DFT results

rhombohedral MgCdGe₂O₆ (R3, No. 146) (on the lattice of MgCdSn2O6) was studied in GGA-PBE, where its calculated energy gap equals 1.14 eV.

Within HSE06@PBE, trigonal SnSi₅C₆ (P3m1, No. 156) is found to have a calculated energy gap of 1.64 eV.

trigonal InAlN₂ (P3m1, No. 156) was studied in LDA, where its calculated energy gap equals 1.18 eV. In the lab, Al0.5In0.5N (alloy, wurtzite, P63mc) shows an optical gap of 2.56 eV (film, sputtered on sapphire, degenerate n-type 10^20-10^21 cm-3, Burstein-Moss shifted).

monoclinic Si₄Ge₃ (C2/m, No. 12) was studied in PW91, where its calculated energy gap equals 0.00 eV.

Within GGA-PBEsol, hexagonal Ti₅Ge₃ (P6₃/mcm, No. 193) (+3% uniaxial strain along [0001], other dimensions held) is found to have a calculated energy gap of 0.00 eV. Measurements on unstrained Ti5Ge3 (P63/mcm) find a band gap of 0 eV (metallic, no gap).

Within PBE0@PBE, monoclinic SnSSe (C2/m, No. 12) (+1% uniaxial strain along [010]) is found to have a calculated energy gap of 1.96 eV. Measurements on SnSSe (alloy, P-3m1) find a band gap of 1.59 eV (nanostructure, diffuse reflectance).

MoSeTe (P-6m2) was studied in GW (G0W0 from PBE), where its calculated energy gap equals 0.91 eV.

MgSiO3 (R3c) (-1.2% biaxial strain in the (0001) plane) was studied in RPBE, where its calculated energy gap equals 5.21 eV. Experiment gives unstrained MgSiO3 (enstatite, Pbca) a band gap of 8.8 eV (300 K, normal-incidence specular reflectance).

cubic MgZnSc₄Se₈ (F-43m, No. 216) (-3% biaxial strain in the (001) plane) was studied in PBE0, where its calculated energy gap equals 2.05 eV.

Within PBE0@PBE, hexagonal Al₂PCl (P-6m2, No. 187) (on the lattice of Ga2PCl) is found to have a calculated energy gap of 1.89 eV.

Within HSE06@PBE, monoclinic SiGe (Pm, No. 6) (+1.6% uniaxial strain along [010]) is found to have a calculated energy gap of 0.68 eV. In experiments on Si0.5Ge0.5 (alloy, amorphous), the optical gap is 1.45 eV (film, hydrogenated a-Si,Ge:H, about 50 at.% Ge, glow discharge, Tauc plot).

trigonal Al₃As₂Sb (P3m1, No. 156) (+1.5% biaxial strain in the (10-10) plane) was studied in GW (G0W0 from PBE), where its calculated energy gap equals 1.15 eV.

wurtzite GaP was studied in GGA-PBE, where its calculated energy gap equals 1.29 eV. When GaP (P63mc) is measured, the band gap is 2.19 eV (nanostructure, film, 10 K, photoluminescence excitation).

hexagonal LiCoO₂ (P6₃mc, No. 186) was studied in PBE0, where its calculated energy gap equals 4.88 eV.

Within GGA-PBEsol, cubic Si₈Ge₇C (F-43m, No. 216) (+1% biaxial strain in the (001) plane) is found to have a calculated energy gap of 0.00 eV.

Within HSE06@PBE, SnGeSe2 (Pmc21) is found to have a calculated energy gap of 1.15 eV.

cubic Ge₇C (P-43m, No. 215) (on the lattice of Si7C) was studied in LDA, where its calculated energy gap equals 0.00 eV.

tetragonal SrInVO₄ (I4mm, No. 107) (at 7.5 GPa) was studied in WC, where its calculated energy gap equals 0.00 eV.

Within GW (G0W0 from PBE), YSc2InN4 (P4mm) (at 2.5 GPa) is found to have a calculated energy gap of 1.17 eV.

rhombohedral MgZnNI (R3m, No. 160) (at 12 GPa) was studied in PBE+D3(BJ) (remark: doubtful: the gap is so narrow that the bands may be crossed or inverted), where its calculated energy gap equals 0.06 eV.

Within WC, Al4Sb3P (P-43m) (+1% uniaxial strain along [111]) is found to have a calculated energy gap of 0.80 eV.

trigonal GaY₃N₄ (P3m1, No. 156) was studied in GW (G0W0 from PBE), where its calculated energy gap equals 1.48 eV.

CuAu-ordered GaAlN₂ (-1.5% uniaxial strain along [001]) was studied in GW (G0W0 from PBE), where its calculated energy gap equals 4.16 eV.

Sb2Se3 (Pnma) (-4.5% uniaxial strain along [001], other dimensions held) was studied in PBE+D3(BJ) (remark: doubtful: the k-points may have missed a band edge, or a crossing of bands), where its calculated energy gap equals 0.55 eV. Measurements on unstrained Sb2Se3 (orthorhombic, Pnma) find a band gap of 1.2 eV (0 K, approximate).